First-principles data

Compound, Space group, System, Method, Remark, WF [eV], measured
MoSi2, No. 139, "(112) surface plane, outer planes as cut: Si/Si/Mo/Si at depths of 0.0/0.7/1.3/2.0 Å, axes: 3.2 × 3.2 × 7.9 Å", RPBE//rev-vdW-DF2, not checked against measurements, 4.39, MoSi2 (I4/mmm): work function 4.73 eV
Rh2Si, No. 62, "(100) surface plane, outer planes as cut: Rh/Rh/Si/Si at depths of 0.0/0.7/1.1/1.4 Å, axes: 5.5 × 3.9 × 7.4 Å", rev-vdW-DF2, not checked against measurements, 4.74, -
Au (111), -, -, RPBE, -, 4.95, -
coherently strained 2 ML Ti overlayer on Ta(110), -, -, RPBE, the added element's arrangement is assumed, 3.97, -
Rh, No. 225, "(100) surface plane, unreconstructed", PBEsol, not checked against measurements, 5.22, work function 5.11 eV ((100) face)
TaSi2, No. 181, "(11-20) surface plane, outer planes as cut: TaSi2/Si2/Ta2/Si2 at depths of 0.0/1.1/1.2/1.3 Å", rev-vdW-DF2, not checked against measurements, 4.49, TaSi2 (P6222): work function 4.71 eV (298 K)
NiAl, Pm-3m, "(3 -1 1) surface, unreconstructed, vicinal to Al-ended (100), lowest-energy edge termination in PBEsol at midway chemical potentials, whose least coordinated atom is Al with 7 neighbours, with 1 fewer Al atom per period than the crystal and its terraces would have", PBEsol, not checked against measurements, 4.31, -
Al3Sc, -, "(132) surface, L12 structure, unreconstructed, vicinal to (111), second lowest-energy edge termination in PBEsol at midway chemical potentials, whose least coordinated atom is Al with 6 neighbours, with 0.33 fewer Sc atoms per period than the crystal and its terraces would have", LDA on rescaled PBEsol geometries, not checked against measurements, 4.52, -
Al3Ti, No. 139, "(100) surface plane, axes: 3.8 × 3.8 × 8.6 Å", RPBE//rev-vdW-DF2, not checked against measurements, 4.27, -
sulfur adsorbed on Ir(111) at a coverage of 0.25 monolayer, -, -, RPBE, the added element's arrangement is assumed, 4.99, -
Cu(111) with Pt in a quarter of its top layer, -, -, r2SCAN+rVV10, the added element's arrangement is assumed, 5.14, -
RuAl, No. 221, "(501) surface plane, unreconstructed, vicinal to Al-ended (100), second lowest-energy edge termination in PBEsol at midway chemical potentials, whose least coordinated atom is Al with 8 neighbours, with 0.5 fewer Al atoms per period than the crystal and its terraces would have", LDA on rescaled PBEsol geometries, not checked against measurements, 3.88, -
ZrSi2, No. 63, "(010) surface plane, outer planes as cut: Si/Zr/Si2/Zr at depths of 0.0/0.8/2.9/5.0 Å, axes: 3.7 × 14.8 × 3.7 Å", RPBE//rev-vdW-DF2, not checked against measurements, 4.08, ZrSi2 (Cmcm): work function 4.1 eV
NiSi2, -, "(113) surface plane, fluorite structure, unreconstructed, terrace ending in a whole Si-Ni-Si layer, vicinal to (111), lowest-energy edge termination in PBEsol at midway chemical potentials, whose least coordinated atom is Si with 5 neighbours, stoichiometric", PBEsol, not checked against measurements, 4.96, -
Co(0001) with 25% of its top-layer atoms replaced by Pt, -, -, r2SCAN+rVV10, the added element's arrangement is assumed, 5.24, -
RhAl, No. 221, "(111) surface plane, outer planes as cut: Rh/Al/Rh/Al at depths of 0.0/0.9/1.7/2.6 Å", r2SCAN+rVV10//rev-vdW-DF2, not checked against measurements, 4.74, -
Ni2Si, Pnma, "(011) surface, outer planes as cut: Ni2/Ni2/Ni2/Ni2 at depths of 0.0/0.9/1.2/2.0 Å, axes: 5.0 × 3.7 × 7.0 Å", optB88-vdW//rev-vdW-DF2, not checked against measurements, 4.62, Ni2Si (Pnma): work function 4.94 eV
VSi2, No. 180, "(20-21) surface plane, outer planes as cut: VSi2/Si/VSi/VSi2 at depths of 0.0/0.6/0.7/1.3 Å", optB88-vdW//rev-vdW-DF2, not checked against measurements, 4.35, VSi2 (P6222): work function 3.2 eV (298 K)
Pt2Si, No. 139, "(101) surface plane, outer planes as cut: Si/Pt/Pt/Si at depths of 0.0/0.8/2.5/3.3 Å, axes: 4.0 × 4.0 × 6.0 Å", rev-vdW-DF2, not checked against measurements, 4.89, Pt2Si (I4/mmm): work function 5.6 eV
Ag(111) under 1.5% of biaxial compression, -, -, PBEsol, -, 4.66, -
IrSi, No. 62, "(011) surface plane, outer planes as cut: Ir2/Si2/Si2/Ir2 at depths of 0.0/0.8/1.9/2.7 Å, axes: 5.6 × 3.3 × 6.3 Å", rev-vdW-DF2, not checked against measurements, 4.94, IrSi (Pnma): work function 5.08 eV (photoemission in UHV)
CuAl, No. 12, "(310) surface plane, outer planes as cut: Cu/Cu/Al/Al at depths of 0.0/0.3/0.6/0.7 Å, axes: 12.1 × 4.1 × 6.9 Å", RPBE//rev-vdW-DF2, not checked against measurements, 4.30, -
Ru, P63/mmc, "(0 1 -1 12) surface, unreconstructed, vicinal to (0001)", PBEsol, not checked against measurements, 4.94, -
clean (110) surface of niobium, -, -, RPBE on r2SCAN+rVV10 geometries, -, 4.36, -
CoSi2, -, "(553) surface plane, fluorite structure, unreconstructed, terrace ending in a whole Si-Co-Si layer, vicinal to (111), second lowest-energy edge termination in PBEsol at midway chemical potentials, whose least coordinated atom is Si with 4 neighbours, with 1 more Si atom per period than the crystal and its terraces would have", r2SCAN+rVV10 on rescaled PBEsol geometries, not checked against measurements, 5.28, -
"TiN(111), with a full layer of O in the places of the next N", -, -, rev-vdW-DF2, an idealized termination, 5.91, -
coherently strained 2 ML Pd overlayer on Mo(110), -, -, PBEsol, the added element's arrangement is assumed, 5.35, -
Al3Ta, I4/mmm, "(211) surface, outer planes as cut: Al/Al/Ta/Al at depths of 0.0/0.4/0.8/1.3 Å, axes: 3.8 × 3.8 × 8.6 Å", r2SCAN+rVV10//rev-vdW-DF2, not checked against measurements, 4.59, "Al3Ta (phase not stated): work function 3 eV (1500 K, approximate)"
TaC, Fm-3m, "(110) surface, 15.8 Å slab, relaxed in the 1×1 cell, cut between atomic planes 1.58 Å apart, with Ta and C outermost on both sides", r2SCAN, may depend on the slab's thickness; r2SCAN probably overstates the clean faces' magnetism, 3.97, TaC (Fm-3m): work function 3.8 eV
CoSi, No. 198, "(201) surface plane, outer planes as cut: Si/Si/Si/Si at depths of 0.0/0.3/0.6/0.9 Å", r2SCAN+rVV10//rev-vdW-DF2, not checked against measurements, 4.80, CoSi (P213): work function 4.87 eV (polycrystal)
W, No. 229, "(9 9 -2) face, unreconstructed, vicinal to (110)", r2SCAN+rVV10 on rescaled PBEsol geometries, not checked against measurements, 4.74, -
RhSi, No. 62, "(011) surface plane, outer planes as cut: Si2/Rh2/Rh2/Si2 at depths of 0.0/0.7/1.0/1.7 Å, axes: 5.6 × 3.1 × 6.4 Å", rev-vdW-DF2, not checked against measurements, 4.88, -